Calculated properties

GW (G0W0@r2SCAN) gives wurtzite-derived Mg2PN3 a calculated band gap of 5.83 eV. In the lab, Mg2PN3 (Cmc21) shows a band gap of 5.3 eV (powder, N K-edge X-ray emission and absorption spectroscopy).
DFT-HSE06 predicts that C24H16Cl4Hg2N6 in P-1, triclinic has a calculated band gap of 3.11 eV.